DFT results

[vdW-DF3-opt2] Mo3WO12 [Cm, #8], +1.2% (001) biaxial strain: computed smallest direct gap = 1.508 eV
[DFT (PBEsol)] Si2SeS2 [Cc, #9], in the unit cell of Ge2SeS2: computed smallest direct gap = 2.042 eV
[r2SCAN0] TiAuIn [F-43m], +3% biaxial strain in the (001) plane, other dimensions held: computed smallest direct gap = 1.744 eV
[revPBE0] tetragonal germania, +0.8% axial strain in the [001] direction: computed smallest direct gap = 4.382 eV [experimental value: unstrained GeO2 (rutile, P42/mnm): band gap = 4.68 eV]
[GW (G0W0 from r2SCAN)] C2BiO3 [C2/m], -2.4% biaxial strain in the (100) plane: computed smallest direct gap = 4.373 eV
[HISS] NaAlSe2 [C2/c, #15], +0.8% (001) biaxial strain: computed smallest direct gap = 4.066 eV
[r2SCANh] LuAuSSe [R-3m, #166], in the unit cell of LuAgSSe: computed smallest direct gap = 1.949 eV
[hybrid DFT (HSE06)] MgPb2SnSe4 [C2/m, #12], at 1 GPa: computed smallest direct gap = 0.908 eV
[r2SCANh+SOC] LiSeAsS [Pm, #6]: computed smallest direct gap = 0.620 eV
[DFT (r2SCAN)] Ga2Al3P4As [Imm2, #44], at 2 GPa: computed smallest direct gap = 1.849 eV
[hybrid DFT (HSE06)] MgB2GeO6 [R-3], +1.5% biaxial strain in the (11-20) plane: computed smallest direct gap = 6.498 eV
[GW (G0W0 from PBEsol)] BeCN2 [I-42d], at 3 GPa: computed smallest direct gap = 6.705 eV
[hybrid DFT (HSE06)] MgCu2GeTe4 [I-42m, #121], +4.5% (001) biaxial strain: computed smallest direct gap = 0.752 eV, strain-induced change in total energy = 19.17 meV per atom, average in-plane normal stress (+ tensile, − compressive) = 2.389 GPa
[PBE0] BaMgBiF [P4/nmm, #129], +1% (001) biaxial strain: computed smallest direct gap = 2.222 eV [experimental value: unstrained BaMgBiF (LaOAgS-type (1111) tetragonal, P4/nmm): band gap = 0.9 eV (powder, diffuse reflectance)]
[PBEsol+D3] GaAl3N4 [C2/m, #12], -1% (001) biaxial strain: computed smallest direct gap = 3.760 eV [experimental value: Al0.75Ga0.25N (alloy, wurtzite, P63mc): band gap = 5.25 eV (film, 300 K, deep-UV photoluminescence)]
[DD-RSH-CAM] Rb2ZrF4Cl2 [C2/m, #12], in the unit cell of Rb2TiF4Cl2: computed smallest direct gap = 9.377 eV